Computed values

C17H22B10 [P-1], at 0.5 GPa
functional: rev-vdW-DF2
calculated band gap: 2.0 eV

Ni4Ir3 [Imm2]
functional: HSE06
calculated band gap: 0.0 eV

CdBeGe2As4 [I-4]
functional: HSE06
calculated band gap: 1.0 eV

SnCa2Ba [Cmcm], +1.6% biaxial strain in the (001) plane
functional: AM05
calculated band gap: 0.0 eV

NaCl-type strontium oxide
functional: HSE06
calculated band gap: 4.8 eV
measured: band gap = 6.0 eV (NaCl type, approximate)

Mg2Ga6N [Fm-3m]
functional: r²SCAN
calculated band gap: 0.0 eV

In3Ti2Hf3 [Immm], +2.4% shear strain between [001] and [100]
functional: HSE06
calculated band gap: 0.0 eV

WCu2MgN4 [I-42m]
functional: HSE06
calculated band gap: 0.0 eV

LaBaSe2F [P4/nmm]
functional: LDA (VWN)
calculated band gap: 0.3 eV

Pb3Zn4Te7 [Cm]
functional: r2SCAN+SOC
calculated band gap: 0.8 eV

NbLi3S2Se2 [Cmm2], -0.8% biaxial strain in the (100) plane
functional: r2SCANh
calculated band gap: 3.4 eV

γ-Ti3O5 [C2/c]
functional: MVS
calculated band gap: 0.0 eV
measured: Ti3O5 (C2/m): band gap = 0.14 eV

PbTiBa2O6 [P4/mmm], on the lattice of Ba2TiRuO6
functional: WC
calculated band gap: 0.7 eV

In4AlGa5As8Bi2 [C2], +0.75% shear strain between [010] and [100]
functional: optPBE-vdW
calculated band gap: 0.0 eV

Ge2MoTe4 [C2/m]
functional: r²SCAN
calculated band gap: 0.0 eV

ZnCd4O5 [R3m], at 2 GPa
functional: WC
calculated band gap: 0.0 eV
measured: Cd0.8Zn0.2O (alloy, Fm-3m): optical gap = 2.52 eV (film, Optical gap)

AsOF [P2_1/c]
functional: DD-r2SCANH
calculated band gap: 6.6 eV

Ag2Mn2AsS6 [C2/m], C2/m order with 56% unlike pairs
functional: r²SCAN
calculated band gap: 0.0 eV

SrInAlS4 [P4/nbm], on the lattice of SrGaAlS4
functional: r²SCAN
calculated band gap: 3.2 eV

orthorhombic perovskite magnesium metagermanate
functional: r2SCANh
calculated band gap: 4.8 eV
measured: MgGeO3 (Pbca): optical gap = 5.68 eV (polycrystal, 295 K, diffuse reflectance)

InCs3Br6 [Fm-3m], on the lattice of Cs3BiBr6
functional: HSE06
calculated band gap: 3.8 eV

Al2HgPo4 [I-4], +3% biaxial strain in the (001) plane
functional: HSE12s
calculated band gap: 0.8 eV

bismuth oxyselenide (Bi2O2Se) [I4/mmm]
functional: DD-r2SCANH
calculated band gap: 1.2 eV

NbHf2Se3Te3 [P3m1], +2% biaxial strain in the (0001) plane, other dimensions held
functional: MS-PBEl
calculated band gap: 0.0 eV

B2Cl3I3 [P-6], at 1.5 GPa
functional: B3LYP
calculated band gap: 3.8 eV

Ni9Co2Fe [P4/mmm], at 8 GPa
functional: PBEsol+DMFT
calculated band gap: 0.0 eV

Pt9Zr2Mg [P4/mmm]
functional: HISS
calculated band gap: 0.0 eV

SnHgCuAgTe4 [I-4], +1.5% uniaxial strain along [100]
functional: PBEsol0
remark: doubtful: the run may have ended in a false, metastable or unconverged electronic or spin state
calculated band gap: 0.2 eV

cotunnite-type stannous chloride [Pnma]
functional: evGW@r2SCAN
calculated band gap: 4.3 eV
measured: band gap = 3.9 eV

Cu2Ag2Co [I4/mmm], +2% biaxial strain in the (001) plane
functional: PBEsol+DMFT
calculated band gap: 0.0 eV

iron digermanide (FeGe2) [P4/mmm], spins alternating (100) planes
functional: MS0
calculated band gap: 0.0 eV
measured: FeGe2 (I4/mcm): band gap = 0 eV (metallic, no gap)

Zr3HfO8 [P1], -0.75% biaxial strain in the (001) plane
functional: r2SCAN+rVV10
calculated band gap: 4.4 eV